We ran GGA-PBE on CaPd₂As₂ (I4/mmm, No. 139) and found that its average DOS within approximately ±0.2 eV of the Fermi level is 0.385 states/eV per atom. We ran PET-MAD-S 1.6+D3(BJ) (machine-learned potential) on In3GaSe4 (P3m1) and found that its B0 is 30 GPa. When rock-salt InN (Fm-3m, No. 225) (at the lattice parameters of ZrN) is calculated with DFT-LDA, the calculated Eg^dir is 1.843 eV. Experiment gives unstrained InN (P63mc) a band gap of 0.7 eV (approximate). When rock-salt ScSb is calculated with PET-OMAD-S (machine-learned potential), the B0 is 68 GPa. In the lab, ScSb (Fm-3m) shows a bulk modulus of 58 GPa. We ran DFT-LDA on Sr₂MnFeO₆ (P4/mmm, No. 123) (remark: doubtful: it includes the strain energy of another functional's geometry) and found that its ΔHf is -2.44 eV/atom. When Li₄CS₆O (P31m, No. 157) is calculated with GGA-PBE, the volume per atom is 15.8 Å^3/atom. We ran r²SCAN+SOC on LiOsO₃ (R-3c, No. 167) (+3% (0001) biaxial strain) and found that its average DOS within approximately ±0.2 eV of the Fermi level is 0.439 states/eV per atom, its E(ε) − E(0) is 15.75 meV atom⁻¹ and its average in-plane normal stress (+ tensile, − compressive) is 8.377 GPa. We ran LDA+SOC on LiAgS (P4/nmm, No. 129) and found that its effective mass of electrons is 0.16 m_e. When α-cristobalite SiO2 (P41212) (-1.5% uniaxial strain along [001], other dimensions held) is calculated with GGA-PBE, the mean nearest-neighbour (NN) spacing is 1.625 Å, the smallest first-neighbour distance of silicon is 1.625 Å and the first-shell Si bond distance (max.) is 1.625 Å. When YTiO₃ (Pm-3m, No. 221) (at the lattice parameters of YAlO₃) is calculated with GGA-PBEsol, the average DOS within approximately ±0.2 eV of the Fermi level is 0.314 states/eV per atom. We ran PET-OMat-S (machine-learned potential) on ordered In₀.₂₅Ga₀.₅Al₀.₂₅Sb (P1, No. 1) (P1 ordering, 60% unlike pairs) and found that its ΔHf is -0.12 eV/atom. We ran MACE-MPA-0 (machine-learned potential) on Ga8P2As3Sb3 (P3m1) and found that its elastic tensor component C44 is 26.06 GPa, its Poisson's ratio (Voigt–Reuss–Hill average) is 0.281, its Vickers hardness HV from an empirical formula is 4.431 GPa, its longitudinal sound velocity vl (polycrystalline) is 4.404 km/s, its transverse acoustic velocity vT in polycrystalline form is 2.430 km/s and its elastic Debye temperature θD is 274.7 K. We ran r²SCAN on CoNi3Cu8 (Pm-3m) (remark: doubtful: it includes the strain energy of another functional's geometry) and found that its ΔHf is 0.52 eV/atom. We ran vdW-DF on InGa₅P₆ (P3m1, No. 156) and found that its effective mass of electrons is 0.07 m_e. When ScAsO₄ (I-4, No. 82) is calculated with revPBE+D3(BJ)-ATM, the effective mass of electrons is 1.60 m_e. We ran PET-OMat-S (machine-learned potential) on Magnéli phase V₅O₉ (+1.6% (001) biaxial strain) and found that its E(ε) − E(0) is 5.460 meV atom⁻¹ and its average in-plane normal stress (+ tensile, − compressive) is 5.104 GPa. When VSn₃S₈ (P2/m, No. 10) (+1.5% strain applied along the [100] axis) is calculated with PBE+D3(BJ), the magnetization M is 0.06 μ_B/atom. When PbSi₃C₂Ge₂ (P3m1, No. 156) is calculated with DFT-LDA, the average DOS within approximately ±0.2 eV of the Fermi level is 0.192 states/eV per atom. When MgCr₄S₈ (R3m, No. 160) (+4.5% strain applied along the [11-20] axis) is calculated with DFT-LDA, the average DOS within approximately ±0.4 eV of the Fermi level is 0.423 states/eV per atom, the spin polarization near the Fermi level is 87.54 % and the largest local magnetic moment (spin contribution) is 3.054 Bohr magnetons. When Pt₃In₂ (P6₃/mmc, No. 194) (-2.25% strain applied along the [0001] axis) is calculated with PET-OMAD-S (machine-learned potential), the volume per atom is 18.3 Å^3/atom. When Fe2P-type BaI₂ is calculated with GGA-PBE, the B0 is 22 GPa. When Cs₂V₂O₃F₂ (C2/m, No. 12) is calculated with PBE+U, the largest local magnetic moment (spin contribution) is 1.840 Bohr magnetons. When PdCo₃GeSi (Pmma, No. 51) is calculated with MACE-MPA-0 (machine-learned potential), the volume per atom is 12.3 Å^3/atom. When GeSi₂O₆ (C2, No. 5) (+2.4% strain applied along the [001] axis) is calculated with GLLB-SC (remark: doubtful), the mh* (harmonic average over directions) is 3.494 m_e. When ScYAl₂O₆ (R3, No. 146) is calculated with GGA-PBEsol, the volume per atom is 10.0 Å^3/atom. When zinc-blende SiGe (F-43m) (-1% uniaxial strain along [111]) is calculated with GFN1-xTB (tight binding), the min. optical phonon freq. at Γ (imag. as negative) is 333.6 1/cm. We ran GGA-PBEsol on MgPb₂S₃ (Pmn2₁, No. 31) and found that its volume per atom is 23.9 Å^3/atom. When Mo₂Re₂ZnAl (Cm, No. 8) (+1.2% (100) biaxial strain) is calculated with GGA-PBEsol, the volume per atom is 14.7 Å^3/atom. We ran PET-OMat-S (machine-learned potential) on Ir2PtNiSi4 (Pm) and found that its min. optical phonon freq. at Γ (imag. as negative) is 75.08 1/cm. We ran GGA-PBE on wurtzite BP (P63mc) and found that its elastic tensor component C33 is 450.2 GPa, its elastic tensor component C44 is 134.6 GPa, its Poisson's ratio (Voigt–Reuss–Hill average) is 0.123, its Vickers hardness HV from an empirical formula is 24.60 GPa, its longitudinal sound velocity vl (polycrystalline) is 11.33 km/s and its transverse acoustic velocity vT in polycrystalline form is 7.429 km/s. As measured, BP (F-43m) has a Poisson's ratio of 0.15 (polycrystal, derived from nanoindentation modulus and X-ray bulk modulus). As measured, BP (sphalerite (L.T.), F-43m) has a microindentation hardness of 37 GPa. We ran PET-OMat-S (machine-learned potential) on HfTi₃NbN₅ (I4mm, No. 107) and found that its isotropic shear modulus μ (Hill approximation) is 139.3 GPa, its E_Hill is 356.7 GPa, its elastic tensor component C11 is 458.3 GPa, its elastic tensor component C12 is 208.8 GPa, its elastic tensor component C13 is 156.4 GPa and its elastic tensor component C33 is 475.7 GPa. We ran GGA-PBE on HfVC (Pnma, No. 62) and found that its volume per atom is 14.1 Å^3/atom.